Computed values

When GaBiO₃ (P4mm) is calculated with DFT-r2SCAN, the volume per atom is 12.8 Å3/atom. We ran r²SCAN+rVV10 on PtHgSe₃ (P-31c) and found that its volume per atom is 23.1 Å3/atom. When Ca(OH)2 (P-3m1) is measured, the volume is 10.96 Å³/atom (298 K, diffraction). We ran r²SCAN+rVV10 on portlandite hydrated lime and found that its volume per atom is 10.5 Å3/atom. When NiFeO₅As (Imma) is calculated with r²SCAN+U, the volume per atom is 11.9 Å3/atom. We ran r²SCAN+rVV10 on PbTl₂Te₂ (P-3m1) and found that its volume per atom is 35.6 Å3/atom. Experiment gives Ga2S3 (Cc) a volume of 21.34 Å³/atom (294 K, diffraction). We ran r²SCAN+D4 on Ga2S3 (P21/c) and found that its volume per atom is 22.8 Å3/atom. When CaY3H6 (P-3m1) is calculated with DFT-PBE, the volume per atom is 14.5 Å3/atom. In experiments on Zr2Se (Pnnm), the volume is 19.91 Å³/atom (diffraction). We ran DFT-PBE on Zr2Se (P63/mmc) (no spin) and found that its volume per atom is 21.6 Å3/atom. We ran DFT-r2SCAN on Zn₂MgP₂ (R3m) and found that its volume per atom is 19.3 Å3/atom. We ran DFT-PBE on chalcopyrite lithium gallium ditelluride and found that its volume per atom is 30.7 Å3/atom. Experimentally, RbIO3 (Pm-3m) has a volume of 18.47 Å³/atom (diffraction). We ran DFT-PBE on RbIO₃ (rubidium iodate) (R3m) and found that its volume per atom is 20.0 Å3/atom. When ordered K₀.₅Na₀.₅BS₂ (C2) is calculated with r²SCAN+rVV10, the volume per atom is 20.2 Å3/atom. When Ga₈Fe₄Lu (I4/mmm) is calculated with DFT-r2SCAN, the volume per atom is 14.6 Å3/atom. We ran r²SCAN+rVV10 on PdTl₂Cl₄F₂ (I4/mmm) and found that its volume per atom is 22.8 Å3/atom. Experimentally, Sn4RhLi (I4/mcm) has a volume of 20.55 Å³/atom (diffraction). When Sn₄RhLi (I4/mcm) is calculated with DFT-r2SCAN, the volume per atom is 20.9 Å3/atom. When ArFeF₄ (P2₁/c) is calculated with r²SCAN+rVV10, the volume per atom is 16.5 Å3/atom. When Ba₃Zr₂O₉ (Cmce) is calculated with r²SCAN+rVV10, the volume per atom is 14.6 Å3/atom. We ran HSE06+D3 on PtPdBr₄ (P2/c) and found that its volume per atom is 26.6 Å3/atom. When chalcopyrite CuBSe₂ (I-42d) is calculated with HSEsol, the volume per atom is 16.5 Å3/atom. We ran DFT-r2SCAN on MoTiLaCaO₆ (Pc) and found that its volume per atom is 12.2 Å3/atom. We ran DFT-r2SCAN on InTl₂NaF₆ (Fm-3m) and found that its volume per atom is 16.2 Å3/atom. When Na2TlBi (Fm-3m) is calculated with DFT-PBE, the volume per atom is 28.9 Å3/atom. When MgSiF6 (P312) is calculated with DFT-r2SCAN, the volume per atom is 10.7 Å3/atom. When FeMnTlSe₃ (C222₁) is calculated with DFT-r2SCAN, the volume per atom is 26.7 Å3/atom. We ran r²SCAN+rVV10 on H₂O₄Cl₂S (Cm) and found that its volume per atom is 14.2 Å3/atom. We ran DFT-r2SCAN on Li₂SiSe₃ (Cmc2₁) and found that its volume per atom is 23.1 Å3/atom. When Na2LaFeO6 (P21/m) is calculated with r²SCAN+U, the volume per atom is 12.8 Å3/atom. As measured, KAs (P212121) has a volume of 34.11 Å³/atom (diffraction). We ran r²SCAN+rVV10 on KAs (P212121) and found that its volume per atom is 30.5 Å3/atom. When double perovskite OsCrCa₂O₆ is calculated with r²SCAN+rVV10, the volume per atom is 11.0 Å3/atom. We ran r²SCAN+rVV10 on MgH₂F₄ (P2₁/c) and found that its volume per atom is 9.2 Å3/atom. When Co₂FeGe₂ (P-6m2) is calculated with DFT-r2SCAN, the volume per atom is 13.4 Å3/atom. We ran r²SCAN+rVV10 on Cr₃Cs₂P₃ (Amm2) and found that its volume per atom is 24.9 Å3/atom.